DFT results

Q: What does r²SCAN give for Ge2O6Sn (space group C222, orthorhombic) (under an applied pressure of 2.5 GPa)?
A: The volume is 18 Å³/atom.

Task: estimate the LDA result for C3Nb2W2 (space group I4/mmm, tetragonal) (remark: doubtful: it includes the strain energy of another functional's geometry).
Answer: formation energy -0.2 eV/atom

Q: What does PET-OMat-S (machine-learned potential) give for anti-NiAs-type niobium mononitride (+0.5% equibiaxial strain in (0001))?
A: The lowest optical phonon at the zone centre (negative if imaginary) is 179.3 cm⁻¹.

Task: estimate the GGA-PBE result for AsBiMn2O6 (space group R3, rhombohedral) (at the lattice parameters of BiMn2SbO6).
Answer: net magnetic moment 0.8 μB/atom

Q: What does GGA-PBE give for Ag2Sc2Sn (space group P4/mbm, tetragonal)?
A: The volume is 21 Å³/atom.

Q: What does GGA-PBE give for O3PdSr2 (space group Immm, orthorhombic) (+0.75% equibiaxial strain in (100))?
A: The energy relative to the unstrained cell is 1.364 meV/atom and the mean in-plane stress, positive in tension is 2.019 GPa.

Task: estimate the r²SCAN result for GaAlO3 (space group R-3c).
Answer: hole mass (harmonic mean over directions) 0.836 m_e

Task: estimate the HSE06@PBE result for SeTeW (space group P-3m1, trigonal).
Answer: calculated band gap 1.0 eV

Task: estimate the GGA-PBE result for LiGaIr4O8 (space group F-43m).
Answer: volume 12 Å³/atom

Task: estimate the revPBE result for GeO4Ti (space group F-43m, cubic).
Answer: calculated smallest direct gap 4.067 eV

Q: What does GGA-PBE give for Al3As2Sb (space group P3m1, trigonal) (at the lattice parameters of Ga3SbAs2)?
A: The hole mass (harmonic mean over directions) is 0.211 m_e.

Task: estimate the GGA-PBEsol result for L21 Co2SiV.
Answer: volume 11 Å³/atom

Task: estimate the SCAN result for Cd3SeTe3Zn (space group R3m, rhombohedral) (under an applied pressure of 1 GPa).
Answer: mean electron effective mass 0.08 m_e

Q: What does GGA-PBE give for holmium diboride (space group P6/mmm, hexagonal) (+2% biaxial strain parallel to (0001), zero out-of-plane strain)?
A: The net magnetic moment is 1.3 μB/atom.
Measurements on unstrained HoB2 (P6/mmm) find a saturation moment per atom of 3.003 μB (single crystal, 2 K, SQUID magnetization at 5 T along the easy axis).

Q: What does revTPSS give for O8TiV2W (space group Pm, monoclinic)?
A: The calculated band gap is 0.0 eV.

Q: What does PBE+U give for BaO4PbTi (space group I4mm, tetragonal)?
A: The hole mass (harmonic mean over directions) is 0.818 m_e.

Task: estimate the MACE-MPA-0 (machine-learned potential) result for inverse trirutile Mn2O6Te (space group P4_2/mnm, tetragonal) ([110] axis strained uniaxially by -2%).
Answer: volume 11 Å³/atom

Q: What does PET-OMat-S (machine-learned potential) give for HfTi3AlN3 (space group P-3m1) (+2.4% uniaxial strain along [0001])?
A: The volume is 12 Å³/atom.

Task: estimate the PET-OMat-S (machine-learned potential) result for CdTe3Zn2 (space group P6_3mc, hexagonal).
Answer: volume 32 Å³/atom

Q: What does LDA give for C2GaPbY6 (space group P4/mmm, tetragonal)?
A: The density of states at the Fermi level is 0.319 states/eV per atom.

Q: What does PBE+D3(BJ) give for MoSeTe (space group R3m, rhombohedral) (-1.2% equibiaxial strain in (0001))?
A: The energy relative to the unstrained cell is 3.900 meV/atom and the mean in-plane stress, positive in tension is -2.295 GPa.

Q: What does GGA-PBE give for GePb6Sn (space group P-42m, tetragonal) (under an applied pressure of 6 GPa)?
A: The density of states within about 0.2 eV of the Fermi level is 0.153 states/eV per atom.

Task: estimate the rev-vdW-DF2 result for Mg3CdO4 (space group Pm-3m) (-1% biaxial strain in the (110) plane).
Answer: volume 11 Å³/atom

Task: estimate the RPBE result for GeSnC2 (space group R3m).
Answer: volume 15 Å³/atom